Benchmark for MgCe (Pm-3m)

Lattice constant a: calculated: GGA-PBEsol 3.77 Å | experiment: 3.898 Å (CsCl type, X-ray diffraction)
Volume: calculated: GGA-PBEsol 26.52 Å³/atom; PET-OMat-S (machine-learned potential) 27.98 Å³/atom; r²SCAN 29.25 Å³/atom; PW91 27.8 Å³/atom; GGA-PBE 29.6 Å³/atom; MS2 26.77 Å³/atom | experiment: 29.61 Å³/atom (diffraction)
Band gap: calculated: PW91 0.00 eV; HISS 0.00 eV; PBEsol+SOC 0.00 eV; HSE 0.00 eV; DFT-LDA 0.00 eV; MS2 0.00 eV; GGA-PBEsol 0.00 eV; GGA-PBE 0.00 eV; r²SCAN 0.00 eV; BEEF-vdW 0.00 eV | experiment: 0 eV (CsCl type, a metal, no gap)